Calculated properties

Mn₂CsP₂ (I4/mmm, no. 139), +1.6% biaxial strain in the (001) plane / PW91 / N(E) within ~0.2 eV of E_F: 0.771 states/eV per atom / spin polarization near the Fermi level: -74.08 % / highest spin moment of any atom: 1.741 μ_B / strain-induced change in total energy: 3.428 meV atom⁻¹ / mean in-plane stress σ_∥ (positive = tensile): 1.608 GPa; vs measured: unstrained Mn2CsP2 (I4/mmm): ordered moment = 2.94 μB (for Mn, 3.5 K, neutron powder diffraction)